First-principles data

According to r²SCAN+rVV10, CaIn7N2 (P-3m1) has a magnetic moment of 0.00 μB/atom.
At the r2SCAN level, SrSbO2Cl (Cmcm) shows an electronic permittivity by r2SCAN of 3.87.
According to r2SCAN, Ba3Nd2Y2O9 (R32) has a volume of 17.9 Å³/atom.
According to PBEsol, of the electrons alone, at long wavelengths, K3Sc2V3O12 (Ia-3d) has a refractive index of 2.020 and a birefringence of 0.000.
According to r²SCAN+rVV10, 1T-HfTe2 (P-3m1) has a width of the hyperbolic range of photon energy of 0.00 eV, a chroma C* of 27, a lightness L* of 73, a redness a* of 0.00, a yellowness b* of 27 and a share of sunlight that a flat surface absorbs of 57 %.
At the r2SCAN level, CaAlSi (P-6m2) shows a formation energy of -0.44 eV/atom.
According to r2SCAN, BaCd2Ge2 (I4/mmm) has a plasma energy in r2SCAN of 3.14 eV, a resistivity at 300 K of a square wire 8 nm wide in r2SCAN of 92.9 μΩ cm, a phonon-limited resistivity at 77 K by Ziman's formula in r2SCAN of 11.52 μΩ cm, a rise of the phonon-limited resistivity with temperature at 300 K in r2SCAN of 0.34 % per K, a Drude lifetime of the electrons at 300 K of 9.4 fs and a ratio of the highest to the lowest resistivity by direction in r2SCAN of 1.18.
At the HSE06 with spin-orbit coupling level, Rb2NiCl6 (I4/mmm) shows a band gap by HSE06 with spin-orbit coupling of 0.98 eV and an inversion energy by HSE06 (negative if inverted) of 1.08 eV.
At the r2SCAN level, ThMgGa (P-62m) (remark: the magnetic order is undecided) shows a magnetic moment of 0.12 μB/atom.
According to r2SCAN, ZrGeSb (Pnma) has a share of sunlight that a flat surface absorbs of 50 %, a plasmonic quality −ε1/ε2 at 633 nm of 0.00 and a reflectance at 633 nm of 44 %.
According to HSE06, Rb2AgInF6 (Fm-3m) has a theoretical band gap of 3.90 eV.
At the r²SCAN+rVV10 level, Co2Si-type distrontium germanide shows a volume of 33.1 Å³/atom. Experimentally, Sr2Ge (Pnma) has a volume of 33.67 Å³/atom (diffraction).
At the r2SCAN level, UNi3B2 (P6/mmm) (remark: the magnetic order is undecided) shows a largest atomic moment of 2.14 μB, a magnetisation of 0.53 T, a size of the spin polarisation at Fermi level of 25 % and a lead of parallel spins over the best other order of 21 meV per magnetic atom.
At the DD-r²SCANH with spin-orbit coupling level, LaSe2 (P21/c) shows an excess of the least direct gap over the band gap by DD-r2SCANH of 0.55 eV.
According to PBEsol, NaScCu2P2 (P-3m1) has a rise of the phonon-limited resistivity with temperature at 300 K of 0.38 % per K.
At the the learned potential PET-MAD, at its own relaxed structure and not DFT's level, ThAu2N (Cmcm) shows a volume in a learned potential, at its own relaxed structure of 20.14 Å³ per atom, a formation energy in a learned potential, at its own relaxed structures of -1.045 eV per atom and an energy above rivals in a learned potential, at its own relaxed structures of 14 meV per atom.